{"compound": "GeBi4Te7", "space_group": "P-3m1", "method": "BEEF-vdW", "volume per atom [Å³ per atom]": 35.8}
{"compound": "Ta3W2Nb", "space_group": "P4/mmm", "method": "DFT-HSE06", "volume per atom [Å³ per atom]": 17.2}
{"compound": "MoNi5", "space_group": "#65", "system": "2 GPa", "method": "EAM (force field)", "volume per atom [Å³ per atom]": 11.3}
{"compound": "In2Mg6N", "space_group": "#225", "method": "DFT (LDA)", "volume per atom [Å³ per atom]": 18.2}
{"compound": "Bi2Mg4O", "space_group": "#139", "method": "MACE-MPA-0 (machine-learned potential)", "volume per atom [Å³ per atom]": 20.3}
{"compound": "AlB8Cd3", "space_group": "#191", "method": "MS-B86bl", "volume per atom [Å³ per atom]": 10.7}
{"compound": "cubic trilithium antimonide", "method": "WC", "volume per atom [Å³ per atom]": 17.4, "expt.": "volume = 17.75 Å³/atom (diffraction)"}
{"compound": "GaPtV", "space_group": "#194", "method": "PET-OMat-S (machine-learned potential)", "remark": "not the ground state", "volume per atom [Å³ per atom]": 14.8}
{"compound": "Zn5AgSi", "space_group": "P4/mmm", "method": "optB88-vdW", "volume per atom [Å³ per atom]": 16.5}
{"compound": "Al4CoCuTa4", "space_group": "#38", "method": "DFT-PBEsol", "volume per atom [Å³ per atom]": 15.0}
{"compound": "AlLiScZn", "space_group": "#216", "method": "DFT-HSE06", "volume per atom [Å³ per atom]": 16.3}
{"compound": "AgCa2Ga", "space_group": "#225", "method": "OFR2", "volume per atom [Å³ per atom]": 23.8}